First-principles data

Crystal  Space group  Case  Functional  Calculated smallest direct gap [eV]  experiment
3R-moly disulfide  -  freestanding sheet, 2L  HSE06@PBE  2.201  -
antifluorite sodium monosulfide  No. 225  -  HSE03  3.305  -
InGaS2  P-3m1  sheet, 1 layer  HSE06@PBE  2.943  -
SnGeSe4  C2/m  sheet, 3 layers  PBE+D3(BJ)  0.307  -
α-aluminum trihydride  -  (11-20) face, 9.0-Å-thick slab  PBEsol+D3(BJ)  2.173  bulk AlH3 (R-3c): optical gap = 3.72 eV (powder, UV-vis diffuse reflectance absorption edge)
tetragonal ordered In0.8Ga0.2P0.2As0.8  No. 119  (1 0 0) face, 4.2-Å-thick slab  DFT-HSE06  1.946  -
chalcopyrite CuAlS2  I-42d  (110) surface, 7.4 Å film  DFT-PBEsol  1.956  bulk CuAlS2 (chalcopyrite, I-42d): band gap = 3.49 eV (300 K, direct, electroreflectance)
orthorhombic ZnMg5O6  No. 65  -  DFT-PBEsol  3.804  -